Simulation summary

Formula & Space group & Case & Method & Remark & Result & measured \\
\hline
orthorhombic GeSe & - & nanosheet, 4-layer slab & LDA & - & electron affinity (EA) 4.04 eV & GeSe (Pnma): electron affinity 4.27 eV (ionisation energy less the band gap) \\
ordered HgS0.8Se0.2 & I-4m2, #119 & - & WC & doubtful: it includes the strain energy of another functional's geometry & formation enthalpy -0.27 eV atom⁻¹ & - \\
α′-Ga2S3 (010) surface & Cc, #9 & 13.1 Å thick film & GLLB-SC & - & calculated direct band gap 3.312 eV & bulk Ga2S3 (Cc): band gap 3.2 eV \\
La2PN & P4/mmm, #123 & - & PBE & - & V/N 23.5 Å³ per atom & - \\
Ag2Nb2N3F3 & C2, #5 & - & r2SCAN & - & electron band mass 1.63 m₀ & - \\
LuScTa2O8 & P2, #3 & neutral tantalum self-interstitial (Ta_{i}), 24 atoms/cell & PBEsol & - & maximum change in position of a host atom 0.336 angstrom & - \\
BiAl3O6 & R3 & Sn substituting for Bi, 1 in 4 & PBE & - & cell spin magnetic moment 1 Bohr magnetons; highest spin moment of any atom 0.263 Bohr magnetons & - \\
InPN2O & Cm, #8 & - & SevenNet-l3i5 (machine-learned potential) & - & V/N 13.7 Å³ per atom & - \\
Fe3CoPdNi (010) surface & Amm2, #38 & 3.6 Å thick film & PBEsol & - & density of states N(E) averaged over approximately E_F ± 0.2 eV 1.089 states/eV per atom; spin polarisation in the vicinity of the Fermi level -63.99 %; highest spin moment of any atom 2.908 Bohr magnetons & - \\
sphalerite-type CdTe & - & - & PBE & - & V/N 35.9 Å³ per atom & volume 34.01 Å³/atom (diffraction) \\
Sn2Si3C4Ge & Cm & P substituting for C (site 3 of 4), 1 in 12 & r2SCAN+D3(BJ)-ATM & doubtful: it includes the strain energy of another functional's geometry & energy of substitution -0.46 eV & - \\
SnZnSe2 & R3m, #160 & nanosheet, 1L nanosheet & PBE+D3 & - & harmonic average of the effective mass of holes over crystal directions 0.241 m₀ & - \\